Calculations on half-Heusler ErNiSb (F4̄3m, cubic) with DFT (PBEsol) yield a length of lattice vector a of 6.257 angstrom, a ρ of 9.428 g/cm3, an average nearest-neighbor distance of 2.709 angstrom, a shortest Sb nearest-neighbour distance of 2.709 angstrom and a maximum first-shell bond length around antimony of 2.709 angstrom. Experiment gives it a = 6.247 Å (half-Heusler, MgAgAs type).
Calculations on Sr2BiNbO6 (P4/mmm) (on the lattice of Ba2BiNbO6) with DFT (PBE) yield an average nearest-neighbor distance of 2.270 angstrom and a mean distance d_avg of the 12 nearest atoms from the Sr site of 3.066 angstrom.
Calculations on LiMg7 (P-6m2) (-0.5% biaxial strain in the (0001) plane) with CHGNet 0.3.0 (machine-learned potential) yield a V/N of 22.4 Å^3/atom.
With TPSS, we obtain for SrO (P63/mmc) (started as wurtzite) a formation energy from the elements of -2.72 eV/atom. When SrO (Fm-3m) is measured, the formation enthalpy is -592 kJ/mol (298 K, Kubaschewski thermochemical tables).
With DFT (PBE), we obtain for tetragonal Mn1 Si2 Sr1 (I4/mmm, tetragonal) a net magnetization of 0.53 μB per atom.
Calculations on rhombohedral Er1 Se2 Tl1 (R3̄m, rhombohedral) with PET-OMat-S (machine-learned potential) yield a formation energy from the elements of -1.38 eV/atom.
Calculations on Hf3SnS8 (P-3m1) (+3% biaxial strain in the (0001) plane, other dimensions held) with PBE0@PBE yield a calculated E_gap of 2.49 eV.
With DFT (PBE), we obtain for monoclinic Cr1 Mo1 O6 (Pm, monoclinic) (remark: doubtful) a directionally averaged hole effective mass (harmonic mean) of 2.203 m_e.
With DFT (LDA), we obtain for GaS (R-3m) an elastic tensor component C33 of 41.91 GPa, an elastic tensor component C44 of 12.78 GPa and a Hill-averaged Poisson ratio of 0.235.
Calculations on trigonal C4 Ta5 Ti3 (P3m1, trigonal) (ε_[0001] = -1%, uniaxial) with DFT (PBE) yield an E_strained − E_unstrained of 1.479 meV per atom and a σ (uniaxial, tension positive) of -3.687 GPa.
Calculations on a freestanding sheet of Se4 V1 W1 with WC yield a N(E) within ~0.2 eV of EF of 0.563 states/eV per atom, a spin polarization P close to the Fermi level of -7.58 % and a maximum local spin moment of 0.453 μ_B.
Calculations on monoclinic S6 Sn2 Zr1 (C2/m, monoclinic) (-1.5% equibiaxial strain in (001)) with rev-vdW-DF2 yield a V/N of 22.6 Å^3/atom.
With DFT (r2SCAN), we obtain for monoclinic Ga1 In1 Te4 Zn1 (C2, monoclinic) a shortest In nearest-neighbour distance of 2.812 angstrom and a maximum first-shell bond length around indium of 2.812 angstrom.
Calculations on rhombohedral Ru1 W1 (R3̄m, rhombohedral) with LDA+SOC yield a N(E) within ~0.4 eV of EF of 0.911 states/eV per atom.
With SCAN, we obtain for orthorhombic Au1 In1 Pd1 Pt1 (Pmm2, orthorhombic) (+1% equibiaxial strain in (001)) a calculated E_gap of 0.00 eV.
Calculations on BaSrTi2O6 (Fm-3m) (-2% biaxial strain in the (111) plane) with DFT (PBEsol) yield a V/N of 11.9 Å^3/atom.
With PET-OMAD-S+D3(BJ) (machine-learned potential), we obtain for rhombohedral Br1 Cl1 K2 O6 (R3m, rhombohedral) (ε_[11̄00] = +2.4%, uniaxial) an E_strained − E_unstrained of 0.511 meV per atom and a σ (uniaxial, tension positive) of 0.240 GPa.
With DFT (PBEsol), we obtain for FePI (Pmn21) (+2% uniaxial strain along [010]) (remark: doubtful) a cell parameter along the b axis of 5.207 angstrom, a shortest I nearest-neighbour distance of 2.583 angstrom and a maximum first-shell bond length around iodine of 2.892 angstrom.
Calculations on tetragonal Al1 P1 Sr1 (P4/nmm, tetragonal) with DFT (PBE) yield a N(E) within ~0.2 eV of EF of 0.212 states/eV per atom.
With SevenNet-l3i5 (machine-learned potential), we obtain for Ir6PbGe (P-6m2) an elastic tensor component C44 of 3.97 GPa.
With DFT (PBEsol), we obtain for rhombohedral Al1 Ga1 P2 (R3m, rhombohedral) (at 1.5 GPa) (remark: doubtful: the k-points may have missed a band edge, or a crossing of bands) an average electron effective mass of 0.39 m_e.
With DFT (PBEsol), we obtain for hexagonal Fe2 Sb1 Te1 (P6̄m2, hexagonal) (ε_[0001] = +1.6%, uniaxial) a N(E) within ~0.2 eV of EF of 0.828 states/eV per atom, an average electron speed at the Fermi level of 3.316 10⁵ m/s, a spin polarization P close to the Fermi level of -21.84 %, a maximum local spin moment of 1.218 μ_B, an E_strained − E_unstrained of 2.635 meV per atom and a σ (uniaxial, tension positive) of 2.907 GPa.
With DFT (PBEsol), we obtain for tetragonal Al1 Ce1 Sn1 (I4₁md, tetragonal) (-2.4% equibiaxial strain in (001)) a V/N of 24.2 Å^3/atom.
Calculations on alpha-Sn with DFT (PBEsol) yield a ρ of 5.645 g/cm3, an average nearest-neighbor distance of 2.831 angstrom, a length of lattice vector a of 6.537 angstrom and a mean distance d_avg of the 4 nearest atoms from the Sn site of 2.831 angstrom. In experiments on it, the density is 5.7 g/cm³ (less dense allotrope) and a = 6.46 Å (gray tin, diamond, 298 K).